Simulation summary

monoclinic HoAuO3 (P21/m, No. 11) was studied in HSE06 (remark: 4f levels left out), where its computed band gap equals 2.60 eV.
Within r²SCAN, MgIr2In2 (Immm) is found to have a plasma frequency of 5.15 eV, a rms Fermi velocity of 7.64 ×10⁵ m/s, a resistivity times mean free path of 14.7 ×10⁻¹⁶ Ω m², a lowest plasma frequency of 3.85 eV, a highest plasma frequency of 5.77 eV and a resistivity times mean free path along best axis of 12.3 ×10⁻¹⁶ Ω m².
rhombohedral Ca2Y2Rh3 (R-3m, No. 166) was studied in r²SCAN, where its interband ε2 (0.5 eV) equals 58, its interband ε2 (0.75 eV) equals 65, its interband ε2 (1 eV) equals 56, its interband ε2 (1.25 eV) equals 31, its interband ε2 (1.5 eV) equals 18 and its interband ε2 (2 eV) equals 12.
Within r²SCAN, Ta2Nb5Ru (Pbam) is found to have a states at the Fermi level of 0.87 per eV per atom.
Within r²SCAN, SrPd7Bi2P2 (C2/m) is found to have a width of hyperbolic range of 0.00 eV and a mean interband ε2 from 800 to 2500 nm of 32.
Within r²SCAN, tetragonal V4Fe3Ru (P4/mmm, No. 123) is found to have an interband ε2 (3 eV) of 27 and an interband ε2 (5 eV) of 11.
Rh2In2Sn (P4/mbm) was studied in r²SCAN, where its states at the Fermi level equals 0.41 per eV per atom.
tetragonal SrLaSe2 (P4/mmm, No. 123) was studied in r2SCAN+rVV10, where its wavelength (dip in reflectance) equals 510 nm and its reflectance (dip in reflectance) equals 5 %.
tetragonal Rb2CrCl4 (I4/mmm, No. 139) was studied in r2SCAN+U+rVV10, where its bulk modulus equals 25 GPa.
Within r²SCAN, monoclinic Ba3Al2Si4 (C2/m, No. 12) (remark: metallic, and in good metals electrons carry most of the heat) is found to have a bulk over shear modulus of 1.36, a longitudinal sound speed of 4.92 km/s, a transverse sound speed of 2.99 km/s, a mean sound speed of 3.31 km/s, a Debye temperature of 332 K and a minimum lattice thermal conductivity of 0.69 W/(m K).
Within r2SCAN+U, monoclinic Na2Co2TeO6 (C2/m, No. 12) is found to have a sizes of spin moments (with spin-orbit coupling, Co) of 2.61 μB.
orthorhombic La5Pt2N2 (Ima2, No. 46) was studied in r2SCAN+rVV10, where its resistivity times mean free path along worst axis equals 50.2 ×10⁻¹⁶ Ω m².
orthorhombic CsHo3Te5 (Pnma, No. 62) was studied in r2SCAN+rVV10 (remark: 4f levels left out), where its energy above hull equals 0.0 meV/atom, its density equals 6.33 g/cm³ and its formation energy with spin-orbit coupling equals -1.659 eV/atom.
cubic Fe2Pd (Fd-3m, No. 227) was studied in r²SCAN, where its shear modulus equals 85.9 GPa, its Young's modulus equals 221 GPa, its Poisson ratio equals 0.29, its density equals 9.25 g/cm³, its hydrostatic bulk modulus equals 173 GPa and its universal anisotropy index equals 0.49.
Within r²SCAN, NiCu6Zn (P4/mmm) is found to have a shear modulus of 57.9 GPa, a Young's modulus of 155 GPa, a Poisson ratio of 0.34, a density of 9.12 g/cm³, a hydrostatic bulk modulus of 164 GPa and a universal anisotropy index of 2.0.
Within r2SCAN shifted to the HSE06 gap, Tb2Cu(SO4)2(TeO3)2 (P-1) is found to have a refractive index at 589 nm (at 34° from c) of 1.74, a refractive index at 589 nm (at 56° from b) of 1.81 and a refractive index at 589 nm (at 9° from a) of 1.83.
triclinic Na5H29I2O24 (P-1, No. 2) was studied in r2SCAN+rVV10 shifted to the HSE06 gap, where its refractive index at 589 nm (at 41° from b) equals 1.54, its refractive index at 589 nm (at 50° from a) equals 1.55 and its refractive index at 589 nm (at 19° from c) equals 1.58.
Within r²SCAN, triclinic Ag2NbV2S6 (P-1, No. 2) is found to have a largest spin moment within a sphere of 1.71 μB.
Within r2SCAN+rVV10, triclinic C14H10O2N2Br2 (P-1, No. 2) is found to have an electron mass (at 10° from [01−1]) of 0.64 m_e and an electron mass (at 15° from [011]) of 6.0 m_e.
Within r2SCAN+rVV10, monoclinic Mn2VSe6 (C2/m, No. 12) is found to have a formation energy of -0.72 eV/atom.
Within r2SCAN+rVV10, P4O6S (P21/c) is found to have an electrons per atom (filled shells, P 3p) of 1.6, a band centre from the valence band top (filled shells, P 3p) of -4.74 eV, an electrons per atom (filled shells, O 2p) of 4.6, a band centre from the valence band top (filled shells, O 2p) of -4.89 eV, an electrons per atom (filled shells, S 3p) of 4.5 and a band centre from the valence band top (filled shells, S 3p) of -1.58 eV.
Within r2SCAN+U, monoclinic FeCO3 (C2/c, No. 15) is found to have a volume of 9.8 Å³/atom. Measurements on FeCO3 (R-3c) find a volume of 9.76 Å³/atom (diffraction).
trigonal CrFeGe (P-3m1, No. 164) was studied in HSE06, where its computed band gap equals 0.00 eV.
Within r2SCAN+U, cubic LaCu3Fe4O12 (Im-3, No. 204) is found to have a field gradient Vzz (La) of 0.00 ×10²¹ V/m², a field gradient Vzz (Cu) of -14.5 ×10²¹ V/m², a field gradient's asymmetry (Cu) of 0.18, a quadrupole coupling size (Cu) of 77.0 MHz, a highest NQR line (Cu) of 38.7 MHz and a field gradient Vzz (Fe) of -0.134 ×10²¹ V/m².